Computed values

We ran HSE06 on Sr2CuO2I (space group R-3m, No. 166) ((0001) in-plane biaxial strain of -2.4%, no out-of-plane cell relaxation) and found that its computed Eg is 4.16 eV.
When Hf2Te3OCl4 (space group Cm) is calculated with rev-vdW-DF2, the V/N is 25.7 Å³/atom.
When Ti3W3CN5 (space group P3m1, No. 156) is calculated with PBEsol, the enthalpy of formation is -0.93 eV atom⁻¹.
As measured, SrCa2WN4 (Pbca) has a volume of 16.82 Å³/atom (diffraction). We ran HSE06 on SrCa2WN4 (space group Pmn21, No. 31) and found that its V/N is 17.6 Å³/atom.
We ran PBEsol on ZrHfSi (space group I4/mmm) (on the lattice of ZrTiSi) and found that its c33 is 396.4 GPa, its c44 is 92.45 GPa and its ν_VRH is 0.306.
When Ga5PAs4 (space group R-3m) is calculated with PBEsol, the V/N is 18.2 Å³/atom.
We ran SevenNet-0 (machine-learned potential) on Mn3SnGe2 (space group P6/mmm, No. 191) and found that its lowest zone-center optical phonon frequency (negative if imaginary) is 57.34 cm-1.
We ran HSE06 on MnNiV2O7 (space group C2) (-4.5% uniaxial strain along [001], other dimensions held) (remark: not the ground state; doubtful: it relaxed to a cell whose proportions differ from the given one's by over 8%) and found that its computed Eg is 2.98 eV.
When InGa4Al2N7 (space group R3m, No. 160) is calculated with GFN1-xTB (tight binding), the V/N is 13.4 Å³/atom.
When PbZn2STe2 (space group Imm2, No. 44) is calculated with GW (G0W0@r2SCAN), the computed Eg (direct) is 2.025 eV.
In experiments on unstrained SiO2 (α-quartz, P3121), the band gap is 8.9 eV. We ran mBEEF on alpha-cristobalite silicon dioxide (under +2.25% shear between [001] and [100]) and found that its computed Eg is 6.26 eV.
Experiment gives PuPd3 (Pm-3m) an ordered moment of 0.8 μB (for Pu). When L12 PuPd3 (space group Pm-3m) is calculated with HSE06 (remark: not the ground state), the density of states within about 0.4 eV of the Fermi energy is 0.854 states/eV per atom and the maximum local spin moment is 4.442 μB.
We ran r²SCAN on UPt2Si2 (space group P4/nmm, No. 129) and found that its total magnetic moment per atom is 0.48 Bohr magnetons per atom.
When Rh5Ni (space group Cmmm, No. 65) (constrained to the Rh5Pt lattice) is calculated with r²SCAN, the longitudinal acoustic velocity (polycrystalline average) is 5.578 km s⁻¹, the speed of sound (shear waves, polycrystal) is 3.186 km s⁻¹ and the Debye temperature derived from elastic moduli is 437.6 K.
When Os2Sb2TeS (space group P-1, No. 2) (-3.6% uniaxial deformation along [010]) is calculated with MACE-MPA-0+D3(BJ) (machine-learned potential), the V/N is 19.9 Å³/atom.
When PdAuIn3 (space group P2/m, No. 10) is calculated with PBEsol, the density of states within about 0.2 eV of the Fermi energy is 0.269 states/eV per atom.
When Fe3Zn (space group I4/mmm, No. 139) is calculated with LDA (remark: doubtful: it includes the strain energy of another functional's geometry), the ΔE (vs. Fm-3m phase) is -12.27 meV/atom.
We ran PBEsol on Ba4PtPd (space group C2/m, No. 12) and found that its lowest zone-center optical phonon frequency (negative if imaginary) is 36.75 cm-1.
When Ni4CoAl5 (space group P4/mmm, No. 123) is calculated with PBEsol, the V/N is 11.6 Å³/atom.
We ran PBEsol on GaAlNBi (space group P3m1, No. 156) (constrained to the GaAlNSb lattice) and found that its density of states within about 0.2 eV of the Fermi energy is 0.454 states/eV per atom and its mean magnitude of the group velocity on the Fermi surface is 5.641 10⁵ m/s.
When LaAgO3 (space group Pm-3m, No. 221) is calculated with vdW-DF-cx, the enthalpy of formation is -1.73 eV atom⁻¹.
We ran r²SCAN on AgCu7 (space group P-6m2) (at 12 GPa) and found that its cell parameter a is 4.016 Å, its c is 7.143 Å, its theoretical density is 9.198 g/cm^3, its mean distance to the closest neighbouring atom is 2.310 Å, its shortest Ag nearest-neighbour distance is 2.319 Å and its maximum distance from Ag to its first-shell neighbors is 2.630 Å.
We ran TM on SnTaVS6 (space group P-31c, No. 163) (remark: doubtful: it includes the strain energy of another functional's geometry) and found that its enthalpy of formation is -0.80 eV atom⁻¹.
In experiments on unstrained BaZn2As2 (Pnma), the volume is 23.19 Å³/atom (diffraction). We ran r2SCAN-L on BaZn2As2 (space group P-3m1, No. 164) (+2% (0001) biaxial strain) and found that its V/N is 24.7 Å³/atom.
We ran PBEsol on Bi2AsS2 (space group C2/m, No. 12) and found that its V/N is 24.8 Å³/atom.
When V2CoMg (space group F-43m, No. 216) is calculated with RPA@PBEsol (remark: doubtful: it includes the strain energy of another functional's geometry), the enthalpy of formation is 0.25 eV atom⁻¹.
When Rb2PbHfSe4 (space group P-1, No. 2) (chemically ordered, P-1) is calculated with r²SCAN (remark: doubtful), the hole eff. mass (directional harmonic avg.) is 0.606 m0.
When Ba3Ga2O6 (space group I4/mmm, No. 139) (pressure: 5 GPa) is calculated with HSE06, the computed Eg (direct) is 3.094 eV.
We ran r²SCAN on Ga5Te6 (space group C2/m, No. 12) (remark: without LO-TO splitting) and found that its highest-frequency Γ mode without LO–TO splitting is 174 cm-1.
When HfZrAl4 (space group F-43m, No. 216) is calculated with r²SCAN, the V/N is 17.3 Å³/atom.
When C14H12O8S4 (space group P-1, No. 2) is calculated with rVV10, the computed Eg is 0.75 eV.
When Hf3Si3N8 (space group R3, No. 146) (+4.5% (0001) biaxial strain) is calculated with PET-OMAD-S (machine-learned potential), the strain energy is 32.12 meV/atom and the mean in-plane stress σ∥ (positive = tensile) is 7.758 GPa.